First-principles data

Crystal  Space group  Case  Theory  Remark  Result  measured
monoclinic ordered Ba0.5Sr0.25Ca0.25O  P2/m, No. 10  applied [100]–[010] shear of +5.4%  r2SCAN meta-GGA  -  strain-induced change in total energy 7.301 meV per atom; shear stress 2.371 GPa  -
GeSi3  I-42d  -1.5% uniaxial strain along [100]  HSE06 hybrid DFT  without LO-TO splitting  highest-frequency Γ mode without LO–TO splitting 514 cm-1  Si0.75Ge0.25 (diamond-type random alloy, Fd-3m): highest zone-centre phonon = 502 cm⁻¹ (film, 300 K, Raman scattering)
cubic Au-Sn compound AuSn  Pm-3m, No. 221  -  LAK  doubtful: it includes the strain energy of another functional's geometry  formation energy 0.2 eV per atom  AuSn (P63/mmc): formation enthalpy = -30.5 kJ/mol (at 273 K, by metal solution calorimetry)
cubic Ta-Rh-Ag-Cu compound TaRhAgCu  F-43m, No. 216  -  HISS  -  DOS within ~0.2 eV of E_F 0.695 states/eV per atom; ⟨v_F⟩ 3.742 10⁵ m/s  -